ThSnF6 in P3, compare: mixture by RPBE against the same mixture -> RPBE reaction energy for formation from the competing phases 60 meV per atom
TiCoH3 in Cmcm by r²SCAN -> total magnetic moment per atom 0.00 μ_B/atom
LaCoO3 in P-1, triclinic by r²SCAN+U -> enthalpy of formation -2.55 eV per atom [observed: LaCoO3 (R-3c): formation enthalpy -1232 kJ/mol, or -2.554 eV/atom (powder, 298.15 K, acid solution calorimetry)]
Ca3CrN3 in R-3, rhombohedral by r²SCAN+rVV10 -> average volume per atom 15.2 Å³ per atom [observed: Ca3CrN3 (Cmcm): volume 15.72 Å³/atom (diffraction)]
LiCr2O4 in P21/c by r²SCAN -> maximum local magnetic moment 2.12 μ_B, μ0M 0.89 T, Fermi-level spin polarization magnitude 100 %, energetic preference for ferromagnetism over the lowest-lying alternative ordering 22 meV per magnetic atom
P2OSI6 in P1, triclinic by optB86b-vdW -> enthalpy of formation -0.23 eV per atom
Li2ScCu2Al in P3m1 by GGA-PBE -> total magnetic moment per atom 0.00 μ_B/atom
MnCuP in P4_2/mmc, tetragonal by r²SCAN+rVV10 -> total magnetic moment per atom 0.00 μ_B/atom